How well do first-principles methods describe AgSbSe2F6 (C2/c)?

Volume. In the lab it is 18.30 Å³/atom (173 K, diffraction). Calculations give 18.24 Å³/atom with DFT-r2SCAN.